{"formula": "Ru5PdGe3", "sg": "Amm2", "xc": "HSE06 hybrid DFT", "calculated band gap [eV]": 0.00}
{"formula": "MoO2", "sg": "Fm-3m", "xc": "DFT (PBEsol)", "average volume per atom [Å3/atom]": 9.8, "experiment": "MoO2 (P21/c): volume = 10.96 Å³/atom (diffraction)"}
{"formula": "PdTl2F3Cl", "sg": "Amm2", "xc": "DFT (PBEsol)", "formation energy per atom [eV atom⁻¹]": -1.30}
{"formula": "CuHg7", "sg": "I4/mmm", "xc": "r2SCAN meta-GGA", "remark": "doubtful: it relaxed to a cell whose proportions differ from the given one's by over 8%", "mean density of states in a window of roughly ±0.2 eV centred on EF [states/eV per atom]": 0.324}
{"formula": "ordered Hf0.25Zr0.75O2", "sg": "P422", "xc": "MS-B86bl", "median optical excitation energy [eV]": 8.450}
{"formula": "RhPd3La4", "sg": "P-1", "case": "-2% (001) biaxial strain", "xc": "DFT (PBEsol)", "mean density of states in a window of roughly ±0.4 eV centred on EF [states/eV per atom]": 0.699, "total energy per atom referenced to zero strain [meV atom⁻¹]": 5.244, "mean in-plane normal stress in the tension-positive convention [GPa]": -1.777}
{"formula": "Pd4AsN7", "sg": "R3", "xc": "r2SCAN meta-GGA", "lattice parameter a [Å]": 7.458, "unit-cell parameter c [Å]": 9.075, "crystallographic density Dx [g/cc]": 6.823, "mean NN distance [Å]": 1.611}
{"formula": "As2S2Se", "sg": "R-3m", "xc": "DFT-LDA", "formation energy per atom [eV atom⁻¹]": -0.25}
{"formula": "CuNiLa2", "sg": "Fm-3m", "xc": "DFT (PBEsol)", "average volume per atom [Å3/atom]": 22.1}
{"formula": "FeZr6Sb2", "sg": "P-62m", "xc": "HSE06 hybrid DFT", "mean density of states in a window of roughly ±0.2 eV centred on EF [states/eV per atom]": 0.569}
{"formula": "HfSe3", "sg": "Cmcm", "xc": "r2SCAN+D3(BJ)", "crystallographic density Dx [g/cc]": 7.238, "mean NN distance [Å]": 2.529, "lattice parameter a [Å]": 5.390, "b-axis length [Å]": 19.03, "unit-cell parameter c [Å]": 3.716, "mean bond length between the Hf site and its 8 nearest neighbours [Å]": 2.753}
{"formula": "Ni3Ru", "sg": "Pm-3m", "xc": "r2SCAN meta-GGA", "incompressibility [GPa]": 253}
{"formula": "MoNaF6", "sg": "Fm-3m", "xc": "MS-PBEl", "remark": "doubtful: the average over energy may be far from the value at the Fermi level itself, and can even change the other way", "mean density of states in a window of roughly ±0.2 eV centred on EF [states/eV per atom]": 0.975}
{"formula": "SnCu3", "sg": "I4/mmm", "xc": "PET-MAD-S 1.6 (machine-learned potential)", "formation energy per atom [eV atom⁻¹]": 0.07, "experiment": "SnCu3 (phase not stated): formation enthalpy = -30.1 kJ/mol"}
{"formula": "VBaNaF6", "sg": "P312", "case": "+0.5% (0001) biaxial strain", "xc": "rSCAN", "largest on-site spin moment [μ_B]": 1.821}
{"formula": "Bi4La5Sb", "sg": "Immm", "xc": "PET-OMat-S (machine-learned potential)", "incompressibility [GPa]": 47}
{"formula": "Sn4Cd2La3", "sg": "C2/m", "xc": "optB88-vdW", "average volume per atom [Å3/atom]": 29.7}
{"formula": "Cr5Ti3", "sg": "Im-3m", "xc": "AM05", "total magnetic moment per atom [Bohr magnetons per atom]": 0.27}
{"formula": "Mn3B4", "sg": "Immm", "xc": "DFT (PBEsol)", "average volume per atom [Å3/atom]": 7.7, "experiment": "volume = 8.24 Å³/atom (diffraction)"}
{"formula": "Ir4Ru3", "sg": "I4/mmm", "xc": "r2SCAN meta-GGA", "mean density of states in a window of roughly ±0.2 eV centred on EF [states/eV per atom]": 0.897}
{"formula": "Sn2InAuNi8", "sg": "P3m1", "case": "at 8 GPa", "xc": "r2SCAN+SOC", "mean density of states in a window of roughly ±0.4 eV centred on EF [states/eV per atom]": 0.751}
{"formula": "Zn2Cd2MgO5", "sg": "Cm", "xc": "HSE06 hybrid DFT", "calculated band gap [eV]": 1.94}
{"formula": "NiCuZr4", "sg": "I422", "xc": "r2SCAN meta-GGA", "incompressibility [GPa]": 118}
{"formula": "HgAgCr4Se8", "sg": "F-43m", "case": "↑↑ spin arrangement", "xc": "DFT (PBEsol)", "lattice parameter a [Å]": 10.60, "crystallographic density Dx [g/cc]": 6.404, "mean NN distance [Å]": 2.508}
{"formula": "Hf2SSeTe2", "sg": "Pmm2", "case": "at 2 GPa", "xc": "WC", "calculated band gap [eV]": 0.00}
{"formula": "AsSe", "sg": "Cmc2_1", "case": "at 4.5 GPa", "xc": "rev-vdW-DF2", "average volume per atom [Å3/atom]": 21.1, "experiment": "AsSe (P21/c) at ambient pressure: volume = 26.63 Å³/atom (diffraction)"}
{"formula": "Mn3Ge", "sg": "P6_3/mmc", "case": "+2.4% [1-100] uniaxial strain, lateral dimensions fixed", "xc": "r2SCAN meta-GGA", "total magnetic moment per atom [Bohr magnetons per atom]": 1.44, "experiment": "unstrained Mn3Ge (D0_22, I4/mmm): saturation moment per atom = 0.23 μB (298 K, composition Mn3.4Ge)"}
{"formula": "HgSn2Pb3Te6", "sg": "C2/m", "xc": "DFT (PBEsol)", "formation energy per atom [eV atom⁻¹]": -0.27}
{"formula": "AuFe4Mo", "sg": "F-43m", "xc": "MACE-MPA-0 (machine-learned potential)", "average volume per atom [Å3/atom]": 12.8}
{"formula": "Au2GaTe3", "sg": "Cc", "xc": "r2SCAN meta-GGA", "average volume per atom [Å3/atom]": 29.9}
{"formula": "SnNi5P", "sg": "P4/mmm", "xc": "LDA (VWN)", "calculated band gap [eV]": 0.00}
{"formula": "AlInSe3", "sg": "Cmc2_1", "xc": "rev-vdW-DF2", "formation energy per atom [eV atom⁻¹]": -0.68}